rhombohedral K4CdAs2 (R-3m, rhombohedral) was studied in HSE06+D3, where its ΔH_f equals -0.46 eV/atom. hexagonal La3MgAlS7 (P6_3, hexagonal) was studied in r2SCAN, where its ΔH_f equals -2.16 eV/atom. Within PBEsol, monoclinic Be8Si8BSb15 (C2, monoclinic) is found to have a ΔH_f of 0.15 eV/atom. Within r2SCAN, Co13Au2 (P-1) is found to have a ΔH_f of 0.11 eV/atom. rhombohedral LaIr3 (R-3m, rhombohedral) was studied in r2SCAN, where its ΔH_f equals -0.58 eV/atom. Within r2SCAN, tetragonal Fe5Ga2Si (P4/mmm, tetragonal) is found to have a ΔH_f of -0.03 eV/atom. tetragonal BeHfTe (P4/nmm, tetragonal) was studied in r2SCAN, where its ΔH_f equals -0.06 eV/atom. monoclinic CaAl(HPO4)(PO4)·2H2O (P2_1, monoclinic) was studied in r2SCAN+rVV10, where its ΔH_f equals -2.21 eV/atom. triclinic Mo11RuSi24 (P1, triclinic) was studied in r2SCAN, where its ΔH_f equals -0.41 eV/atom. Within r2SCAN+rVV10, triclinic In24RuAs7Se24 (P1, triclinic) is found to have a ΔH_f of -0.52 eV/atom. In15IrSe16S8 (Cm) was studied in r2SCAN+rVV10, where its ΔH_f equals -0.55 eV/atom. orthorhombic Ti5Ni2Zn4 (Pbam, orthorhombic) was studied in r2SCAN, where its ΔH_f equals -0.33 eV/atom. Within r2SCAN+rVV10, orthorhombic Cd2ZnSe2S (Cmc2_1, orthorhombic) is found to have a ΔH_f of -0.79 eV/atom. Ho2GeSi (Amm2) was studied in r2SCAN, where its ΔH_f equals -0.93 eV/atom. trigonal Li3CeBi2 (P-3m1, trigonal) was studied in r2SCAN+rVV10, where its ΔH_f equals -0.83 eV/atom. trigonal BiSb2Te3 (P-3m1, trigonal) was studied in rev-vdW-DF2, where its ΔH_f equals -0.10 eV/atom. LaSi (Cmcm) was studied in PBEsol, where its ΔH_f equals -0.79 eV/atom. In the lab, LaSi (Pnma) shows a formation enthalpy of -130 kJ/mol, or -0.65 eV/atom (298 K). Within r2SCAN+rVV10, orthorhombic K2TiTeS2 (Cmcm, orthorhombic) is found to have a ΔH_f of -1.47 eV/atom. Within HSEsol, SrGe4O9 (P321) is found to have a ΔH_f of -2.05 eV/atom. trigonal Ba2Zn(PO4)2 (P-3m1, trigonal) was studied in r2SCAN, where its ΔH_f equals -2.72 eV/atom. Within r2SCAN, trigonal PtAl35N36 (P3m1, trigonal) is found to have a ΔH_f of -1.52 eV/atom. Within r2SCAN+rVV10, rhombohedral NaBiS2 (R-3m, rhombohedral) is found to have a ΔH_f of -0.89 eV/atom. Within r2SCAN, orthorhombic CaLu2O4 (Cmcm, orthorhombic) is found to have a ΔH_f of -3.63 eV/atom. tetragonal YC2 (I4/mmm, tetragonal) was studied in r2SCAN+rVV10, where its ΔH_f equals -0.38 eV/atom. As measured, it has a formation enthalpy of -98.01 kJ/mol, or -0.3386 eV/atom (High-temperature mass spectrometry of De Maria et al.).